Simulation summary

formula, space group, system, method, remark, result, measured
Ce3O8Zr, P4/mmm, -, PBE+U, -, calculated minimum vertical band gap 2.232 eV, -
ReRu, P-3m1, -, LAK, doubtful: it includes the strain energy of another functional's geometry, E_form -0.04 eV/atom, -
HfSi4Ti2Zr, Pm, +0.75% isotropic strain within the (010) plane, DFT (PBEsol), -, average DOS within approximately ±0.2 eV of the Fermi level 0.297 states/eV per atom; strain energy per atom 1.439 meV atom⁻¹; average in-plane stress (tensile positive) 2.091 GPa, -
MoSSe, P-6m2, -, PBE+D3(BJ), -, V/N 18.4 Å³/atom, -
Ga2S2Te, I4_1md, +1.2% isotropic strain within the (001) plane, SevenNet-l3i5 (machine-learned potential), -, strain energy per atom 1.221 meV atom⁻¹; average in-plane stress (tensile positive) 0.594 GPa, -
hexagonal MoP, -, -, DFT (PBEsol), -, V/N 14.1 Å³/atom, volume 14.35 Å³/atom (diffraction)
MoS9W2, Cmmm, -, DFT (PBEsol), -, V/N 27.3 Å³/atom, -
Cl4CuSc, P2/m, -, PBE+D3(BJ), -, lowest optical phonon frequency at Γ (imaginary shown as negative) -56.03 cm^-1, -